formula, space group, system, theory, remark, result, experimental value
MoWSnS6, -, "neutral vacant S site (next to 1 Sn and 2 W) in a sheet, pure-element reservoirs, 27-atom supercell", LAK, doubtful: it includes the strain energy of another functional's geometry, formation energy 2.1 eV, -
carbon (C), #191, "freestanding sheet, 4-layer slab", r2SCAN, doubtful, workfunction 4.3 eV, "C (P63/mmc): work function 4.8 eV (film, 7 layers, Kelvin probe force microscopy in ultra-high vacuum)"